Computed values

TaNb$_2$Mo$_3$ (space group P2/m, no. 10), -1% (001) biaxial strain / r²SCAN / mean density of states in a window of roughly ±0.2 eV centred on E$_F$: 0.644 states/eV per atom / ΔE vs. the undeformed cell: 2.578 meV per atom / average in-plane stress (σ$_{xx}$ + σ$_{yy}$)/2 (tensile > 0): -2.115 GPa
B19 MoIr / GGA-PBEsol / average volume per atom: 15 Å³ per atom; vs measured: volume 14.64 Å³/atom (diffraction)
Hf$_2$FeCd (space group P4/mmm, no. 123), lattice fixed to that of Hf$_2$FeIn / PBEsol+SOC / mean density of states in a window of roughly ±0.2 eV centred on E$_F$: 1.009 states/eV per atom
La$_2$Cu$_2$O$_5$ (space group Pbam, no. 55), -1.6% (100) biaxial strain / HSE / calculated E$_{gap}$: 0.0 eV
TaTi$_5$Pt$_2$ (space group P$\bar{4}$m2, no. 115) / r²SCAN (remark: without LO-TO splitting) / ω$_{max}$(Γ): 324 cm^-1
VMoFe (space group P4/nmm, no. 129) / MACE-MPA-0 (machine-learned potential) / lowest q = 0 optical phonon frequency ν$_{opt}$ (minus sign if imaginary): 116.8 cm^-1
zirconium triselenide (ZrSe$_3$) (space group Cmcm, no. 63), P = 3 GPa / rev-vdW-DF2 / calculated E$_{gap}$: 0.0 eV; vs measured: ZrSe3 (ZrSe3 type, P21/m) at ambient pressure: optical gap 1.2 eV (optical absorption)
Mg$_3$W$_2$N$_6$ (space group I4/mmm, no. 139) / r²SCAN / mean density of states in a window of roughly ±0.4 eV centred on E$_F$: 0.067 states/eV per atom
Zr$_2$S (space group P6$_3$/mmc, no. 194), P = 2.5 GPa / rev-vdW-DF2 / mean density of states in a window of roughly ±0.2 eV centred on E$_F$: 0.424 states/eV per atom
ordered Sn$_{0.5}$Ge$_{0.5}$Si$_2$N$_4$ (space group I$\bar{4}$, no. 82) / GFN1-xTB (tight binding) (remark: without LO-TO splitting) / ω$_{max}$(Γ): 881 cm^-1
MgHg4Se2Te3 (space group C2/m) / SevenNet-0 (machine-learned potential) / E$_{form}$: -0.2 eV per atom
red lead (Pb$_3$O$_4$) (space group Pbam, no. 55), -0.5% (001) biaxial strain / r2SCAN+rVV10 / m$_h$* (harmonic average over directions): 0.432 m0 / ΔE vs. the undeformed cell: 0.276 meV per atom / average in-plane stress (σ$_{xx}$ + σ$_{yy}$)/2 (tensile > 0): -0.551 GPa
Pd$_2$PtCd$_2$S$_8$ (space group C2/m, no. 12) / SG4 / calculated E$_{gap}$: 0.4 eV
RuNi$_3$Ge$_2$Si$_2$ (space group Amm2, no. 38), uniaxial [010] strain of -1% / r²SCAN / a: 3.099 Å / b: 6.664 Å / length of lattice vector c: 9.735 Å / volumetric mass density: 7.907 g cm⁻³ / average nearest-neighbour interatomic distance: 2.364 Å / shortest bond length from Ge to its first coordination sphere: 2.377 Å
Cs$_4$BiPO$_5$ (space group Cm, no. 8) / r²SCAN / volumetric mass density: 4.941 g cm⁻³ / average nearest-neighbour interatomic distance: 2.239 Å / a: 10.54 Å / b: 6.902 Å / length of lattice vector c: 8.026 Å / lattice angle β of the conventional cell: 101.2 deg
zinc selenide (ZnSe) (space group P6$_3$/mmc, no. 194) / HSE (remark: doubtful: it includes the strain energy of another functional's geometry) / E$_{form}$: -0.5 eV per atom; vs measured: ZnSe (zincblende, F-43m): formation enthalpy -163.2 kJ/mol, or -0.8457 eV/atom (300 K)
orthorhombic barium indate, uniaxial [010] strain of +1% / GGA-PBEsol / average volume per atom: 17 Å³ per atom; vs measured: unstrained Ba2In2O5 (Ima2): volume 16.97 Å³/atom (diffraction)
Ni2MnAl (space group Fm-3m) / GGA-PBEsol / volumetric mass density: 7.098 g cm⁻³ / average nearest-neighbour interatomic distance: 2.474 Å / a: 5.714 Å / average Al-site bond length (8 nearest neighbors): 2.474 Å; vs measured: a = 5.818 Å (powder, X-ray diffraction)
RuCoAg$_2$Al$_6$ (space group P3m1, no. 156), -3.6% (10$\bar{1}$0) biaxial strain, out-of-plane dimension fixed / HSE / calculated E$_{gap}$: 0.0 eV
carbon disulfide (CS$_2$) (space group Cmce, no. 64), P = 2 GPa / r2SCAN-L (remark: doubtful) / electron effective mass: 0.89 m0
K$_5$AgO$_2$Se (space group P4/mmm, no. 123), uniaxial [001] strain of +2% / r²SCAN (remark: doubtful) / m$_h$* (harmonic average over directions): 2.390 m0
Zr$_3$V$_2$Se$_{10}$ (space group C2/m, no. 12) / HSE06+D3(BJ) / largest on-site spin moment: 1.413 Bohr magnetons
Al2SSe2 (space group I41md), -2.4% uniaxial strain along [110] / HSE / electron effective mass: 0.42 m0
LaIrPd (space group Imma), +3% biaxial strain in the (001) plane / vdW-DF / mean density of states in a window of roughly ±0.2 eV centred on E$_F$: 0.604 states/eV per atom